DFT results

formula & space group & theory & remark & E_f [eV atom⁻¹] & expt. \\
\hline
hexagonal niobium diboride & - & vdW-DF-cx & - & -0.77 & formation enthalpy = -59 kcal/mol (298 K) \\
sursassite (Mn₂Al₃Si₃O₁₁(OH)₃) & - & revPBE+D3 & D3 may have made this false & -2.31 & - \\
defect chalcopyrite zinc thiogallate & - & DFT (PBEsol) & - & -0.75 & - \\
CsYHgSe3 & Cmcm & r2SCAN meta-GGA & - & -1.46 & - \\
Cd₄As₂I₃ & Pa3̄, no. 205 & DFT (PBE) & - & -0.37 & - \\
YNiGe₃ & Cmmm, no. 65 & HSEsol & - & -0.70 & - \\
Ti2AlC MAX phase & P63/mmc & DFT (PBEsol) & - & -0.75 & - \\
Li₂SiO₃ (lithium metasilicate) & Cmc2₁, no. 36 & BEEF-vdW, with its ensemble's spread & - & -2.58 & formation enthalpy = -1648.1 kJ/mol (298 K) \\
InSb₂S₄Cl & C2/m, no. 12 & r²SCAN0 & - & -0.59 & - \\
La2S3 & Pnma & vdW-DF-cx & - & -2.31 & formation enthalpy = -1184 kJ/mol \\
Mn₂ZnAs₂ & P3̄m1, no. 164 & vdW-DF3-opt2 & - & 0.05 & - \\
C14 Laves phase NbFe2 & P63/mmc & PET-OMATPES (a learned potential that was trained on r²SCAN), at its own relaxed structure and not DFT's & - & 0.01 & formation enthalpy = -40.8 kJ/mol, or -0.141 eV/atom (C14 Laves (MgZn2 type), drop solution calorimetry) \\